DFT (PBE) predicts that tetragonal LiMn$_{2}$SnSe$_{4}$ (space group I-42m) has a maximum local moment m$_{max}$ of 3.96 μ_B, a magnetisation μ$_{0M}$ of 0.00 T, an absolute spin polarisation at the Fermi level of 0.0 % and an energy by which FM order is favored over the best competing order of -26 meV per magnetic atom. r2SCAN+U predicts that triclinic V$_{2}$OF$_{5}$ (space group P1) has a maximum local moment m$_{max}$ of 1.45 μ_B, a magnetisation μ$_{0M}$ of 0.35 T and an energy by which FM order is favored over the best competing order of 2 meV per magnetic atom. r2SCAN+U predicts that monoclinic Fe$_{2}$(NH$_{2}$)F$_{5}$ (space group C2) has a maximum local moment m$_{max}$ of 4.01 μ_B, a magnetisation μ$_{0M}$ of 0.00 T and an energy by which FM order is favored over the best competing order of -163 meV per magnetic atom. DFT (PBE) gives ZrCoH3 (space group Cmcm) a maximum local moment m$_{max}$ of 0.62 μ_B, a magnetisation μ$_{0M}$ of 0.00 T, an absolute spin polarisation at the Fermi level of 0.0 % and an energy by which FM order is favored over the best competing order of -7 meV per magnetic atom. r2SCAN+rVV10 gives tetragonal MnInAlSe$_{4}$ (space group I-4) a maximum local moment m$_{max}$ of 4.29 μ_B and a magnetisation μ$_{0M}$ of 0.00 T. DFT (r2SCAN) gives EuAuSb (space group P63/mmc) a maximum local moment m$_{max}$ of 6.91 μ_B, a magnetisation μ$_{0M}$ of 1.01 T, an absolute spin polarisation at the Fermi level of 79 % and an energy by which FM order is favored over the best competing order of 5 meV per magnetic atom. In experiments on it, the saturation moment per atom is 2.273 μB (single crystal, in a saturating field, in the basal plane, Isothermal magnetization at 2 K). DFT (r2SCAN) gives orthorhombic Li$_{2}$VBr$_{2}$Cl$_{2}$ (space group Cmmm) a maximum local moment m$_{max}$ of 2.47 μ_B, a magnetisation μ$_{0M}$ of 0.00 T and an energy by which FM order is favored over the best competing order of -25 meV per magnetic atom. DFT (r2SCAN) predicts that monoclinic Mn$_{3}$FeBeB$_{3}$ (space group Pm) has a maximum local moment m$_{max}$ of 2.32 μ_B, an absolute spin polarisation at the Fermi level of 20 % and an energy by which FM order is favored over the best competing order of 104.5 meV per magnetic atom. hybrid DFT (HSE06) gives orthorhombic TlPdSb$_{2}$O$_{8}$ (space group Immm) a maximum local moment m$_{max}$ of 0.59 μ_B, a magnetisation μ$_{0M}$ of 0.00 T and an energy by which FM order is favored over the best competing order of -38 meV per magnetic atom. DFT (r2SCAN) gives monoclinic CoPtO$_{4}$ (space group P2/m) a maximum local moment m$_{max}$ of 0.36 μ_B, a magnetisation μ$_{0M}$ of 0.20 T, an absolute spin polarisation at the Fermi level of 90 % and an energy by which FM order is favored over the best competing order of 20 meV per magnetic atom. r2SCAN+U+rVV10 predicts that orthorhombic RbCr$_{2}$Cl$_{5}$ (space group Cmmm) has a maximum local moment m$_{max}$ of 3.41 μ_B, a magnetisation μ$_{0M}$ of 0.00 T and an energy by which FM order is favored over the best competing order of -56 meV per magnetic atom. DFT (r2SCAN) predicts that orthorhombic MnFeAl$_{2}$ (space group Pmmm) has a maximum local moment m$_{max}$ of 3.29 μ_B and an absolute spin polarisation at the Fermi level of 0.0 %. DFT (PBE) predicts that orthorhombic KYbF$_{3}$ (space group Pnma) has a maximum local moment m$_{max}$ of 0.10 μ_B, a magnetisation μ$_{0M}$ of 0.01 T, an absolute spin polarisation at the Fermi level of 86 % and an energy by which FM order is favored over the best competing order of 2 meV per magnetic atom. DFT (r2SCAN) predicts that CuAl2-type FeGe$_{2}$ has a maximum local moment m$_{max}$ of 2.08 μ_B, a magnetisation μ$_{0M}$ of 0.00 T, an absolute spin polarisation at the Fermi level of 0.0 % and an energy by which FM order is favored over the best competing order of -68 meV per magnetic atom. Experimentally, it has an ordered moment of 1.2 μB (tetragonal Al2Cu type, for Fe). DFT (r2SCAN) predicts that hexagonal EuZr(BO$_{3}$)$_{2}$ (space group P6$_{3}$/m) (remark: the magnetic order is undecided) has a maximum local moment m$_{max}$ of 6.77 μ_B, a magnetisation μ$_{0M}$ of 0.67 T and an energy by which FM order is favored over the best competing order of 0.0 meV per magnetic atom. DFT (r2SCAN) predicts that CrF2 (space group P21/c) has a maximum local moment m$_{max}$ of 3.10 μ_B, a magnetisation μ$_{0M}$ of 1.19 T and an energy by which FM order is favored over the best competing order of 1.4 meV per magnetic atom. When it is measured, the ordered moment is 4 μB (distorted rutile, for Cr). r2SCAN+rVV10 predicts that CeZnPO (space group R-3m) has a maximum local moment m$_{max}$ of 0.89 μ_B, a magnetisation μ$_{0M}$ of 0.00 T and an energy by which FM order is favored over the best competing order of -5 meV per magnetic atom. DFT (r2SCAN) gives hexagonal YbAcBe$_{2}$Si$_{2}$ (space group P6$_{3}$/mmc) a maximum local moment m$_{max}$ of 0.25 μ_B, a magnetisation μ$_{0M}$ of 0.08 T, an absolute spin polarisation at the Fermi level of 71 % and an energy by which FM order is favored over the best competing order of 8 meV per magnetic atom. r2SCAN+rVV10 gives HgReCl6 (space group R-3) a maximum local moment m$_{max}$ of 1.70 μ_B, a magnetisation μ$_{0M}$ of 0.00 T and an energy by which FM order is favored over the best competing order of -34.2 meV per magnetic atom. r2SCAN+rVV10 gives Ba2CoSe4 (space group P2/m) a maximum local moment m$_{max}$ of 2.16 μ_B, a magnetisation μ$_{0M}$ of 0.00 T and an energy by which FM order is favored over the best competing order of -200 meV per magnetic atom. DFT (r2SCAN) predicts that cubic Eu$_{6}$PbSnO$_{2}$ (space group Fm-3m) has a maximum local moment m$_{max}$ of 6.69 μ_B, a magnetisation μ$_{0M}$ of 1.94 T, an absolute spin polarisation at the Fermi level of 97 % and an energy by which FM order is favored over the best competing order of 25 meV per magnetic atom. DFT (r2SCAN) gives MnPt3Sb8 (space group R-3) a maximum local moment m$_{max}$ of 3.51 μ_B, a magnetisation μ$_{0M}$ of 0.00 T, an absolute spin polarisation at the Fermi level of 0.0 % and an energy by which FM order is favored over the best competing order of -18 meV per magnetic atom. DFT (r2SCAN) gives orthorhombic UCoSi (space group Pnma) a maximum local moment m$_{max}$ of 2.07 μ_B, a magnetisation μ$_{0M}$ of 0.33 T and an absolute spin polarisation at the Fermi level of 37 %. r2SCAN+U+rVV10 predicts that Co2FeO3F (space group C2/m) has a maximum local moment m$_{max}$ of 4.00 μ_B, a magnetisation μ$_{0M}$ of 0.76 T and an energy by which FM order is favored over the best competing order of -70 meV per magnetic atom. DFT (r2SCAN) gives LiNi2TeO6 (space group P1) a maximum local moment m$_{max}$ of 1.62 μ_B, a magnetisation μ$_{0M}$ of 0.00 T and an energy by which FM order is favored over the best competing order of -4.5 meV per magnetic atom. r2SCAN+U predicts that triclinic Bi$_{2}$Ni$_{6}$O$_{11}$ (space group P-1) has a maximum local moment m$_{max}$ of 1.65 μ_B, a magnetisation μ$_{0M}$ of 0.00 T and an energy by which FM order is favored over the best competing order of -52 meV per magnetic atom. DFT (r2SCAN) predicts that tetragonal MnNi$_{2}$Be$_{2}$ (space group P4mm) has a maximum local moment m$_{max}$ of 3.60 μ_B, a magnetisation μ$_{0M}$ of 0.00 T and an absolute spin polarisation at the Fermi level of 0.0 %. DFT (r2SCAN) predicts that Ca3Fe8Ge2As6 (space group Amm2) has a maximum local moment m$_{max}$ of 2.79 μ_B, a magnetisation μ$_{0M}$ of 0.00 T, an absolute spin polarisation at the Fermi level of 0.0 % and an energy by which FM order is favored over the best competing order of -51 meV per magnetic atom. r2SCAN+U+rVV10 predicts that CsFeSiO4 (space group P63) has a maximum local moment m$_{max}$ of 3.82 μ_B, a magnetisation μ$_{0M}$ of 0.00 T and an energy by which FM order is favored over the best competing order of -11 meV per magnetic atom. DFT (r2SCAN) predicts that tetragonal Na$_{2}$Ti$_{2}$Sb$_{2}$O (space group I4/mmm) has a maximum local moment m$_{max}$ of 0.57 μ_B, a magnetisation μ$_{0M}$ of 0.00 T, an absolute spin polarisation at the Fermi level of 0.0 % and an energy by which FM order is favored over the best competing order of -28 meV per magnetic atom. r2SCAN+U gives monoclinic Na$_{2}$CoSiO$_{4}$ (remark: the magnetic order is undecided) a maximum local moment m$_{max}$ of 2.50 μ_B, a magnetisation μ$_{0M}$ of 0.00 T and an energy by which FM order is favored over the best competing order of 0.0 meV per magnetic atom. As measured, Na2CoSiO4 (phase not stated) has an ordered moment of 2.7 μB (for Co, 1.2 K). r2SCAN+U predicts that triclinic K$_{5}$Ti$_{3}$O$_{8}$ (space group P-1) has a maximum local moment m$_{max}$ of 0.45 μ_B, a magnetisation μ$_{0M}$ of 0.00 T and an energy by which FM order is favored over the best competing order of -1 meV per magnetic atom.